Computed values

NiAs-type CuSn; PET-OMAD-S (machine-learned potential); ΔHf: -0.06 eV per atom
SrZnOS [Cmcm]; r²SCAN+D3(BJ); hole eff. mass (directional harmonic avg.): 0.667 m_0; Hill shear modulus: 44.58 GPa; isotropic Young's modulus in the Voigt–Reuss–Hill (VRH) scheme: 112.1 GPa
MoW₃S₆Se₂ [Cm, #8], isolated sheet, 2 layers; HSE03; calculated lowest direct bandgap: 1.825 eV
Ga₂Y [P6/mmm, #191]; SevenNet-0 (machine-learned potential); ΔHf: -0.67 eV per atom; vs measured: formation enthalpy -204 kJ/mol (give or take 0.024, by direct synthesis calorimetry)
BiSb₃Se₃Te₃ [Cm, #8]; PBE (remark: without LO-TO splitting); ω_max(Γ): 177 cm⁻¹
1T-platinum diselenide [P3̄m1, #164], isolated sheet, 1 layer; PBE+D3(BJ); calculated lowest direct bandgap: 1.567 eV
AlCuTi₂(110) slab [Pmmm, #47], 4.7 Å film; PBEsol; vacuum work function: 4.34 eV
In₂PAs [P3m1, #156]; PBEsol; ΔHf: -0.19 eV per atom
TiHfB₄ [Immm, #71]; PBE; mean atomic volume: 9.3 Å³ per atom
InAl3C3 [P-6m2], P substituting for C (4-fold site), 1 in 12; PBEsol; substitutional energy: -1.67 eV
SnMg₄SiO₈ [F4̄3m, #216], neutral Si on the Mg site, 28-atom cell; r2SCAN; average nearest-neighbor outward relaxation at the defect site: -0.035 Å; largest displacement of a host atom: 0.243 Å
Rh₂LiSi₂ [P4/mbm, #127], neutral Li on the Si site, 30-atom cell, from the pure elements; LDA (remark: doubtful: it includes the strain energy of another functional's geometry); ΔEf: 0.06 eV
gold(I) bromide [P4₂/ncm, #138], isolated sheet, 1 layer; MS2 (remark: doubtful); conduction-band effective mass: 1.74 m_0
AlIn3P2AsSb [Cm]; PET-OMAD-S (machine-learned potential); ΔHf: -0.18 eV per atom
HgCd₅Se₃Te₃(010) slab [Cm, #8], 13.4 Å film; PBEsol; calculated energy gap: 0.83 eV
SnCu₃ [P6₃/mmc, #194], neutral missing Cu atom, 24-atom cell; PBEsol; N(E) within ~0.4 eV of EF: 0.287 states/eV per atom